Task: estimate the DFT (PBE) result for C54 titanium disilicide [Fddd, orthorhombic] (biaxially strained by +0.5% in the (001) plane).
Answer: calculated bandgap energy 0.00 eV
Measurements on unstrained TiSi2 (Fddd) find a band gap of 0 eV (a metal, no gap).